formula	symmetry	system	functional	calculated energy band gap [eV]	experimental value
HgZn₃Se₂Te₂	P3m1	-	M06-SX	0.54	-
Bi₂OTe₂	Cmc2₁	-	HSE06	1.18	-
Al₂Te₅	Cmc2₁	(001) plane strained biaxially by -1%	r²SCAN+D3(BJ)	1.36	-
MgAgAs-type ErPdSb	-	-	PBEsol+SOC	0.00	band gap 0.28 eV (polycrystal, Arrhenius slope of high-temperature resistivity)